When ZrC (Fm-3m) is measured, the shear modulus is 163.5 GPa (isotropic average), the Young's modulus is 400 GPa (ceramic, typical value), the Poisson's ratio is 0.19 (298 K), the C11 is 472 GPa (cubic, single crystal, 298 K) and the C12 is 100 GPa (roughly, at room temperature, from phonon dispersion curves). Calculations on rock-salt ZrC with vdW-DF-cx yield an effective isotropic shear modulus μ of 170 GPa, an isotropic Young's modulus of 410 GPa, a Poisson's ratio (polycrystalline average) of 0.208, an elastic constant C11 of 498 GPa, an elastic constant C12 of 102 GPa and an elastic constant C13 of 102 GPa.
Calculations on sulvanite Cu₃VS₄ [P-43m, cubic] with DFT-PBEsol yield a top Γ-point phonon frequency ν_max with the long-range dipole-dipole (LO-TO) correction of 457 cm^-1.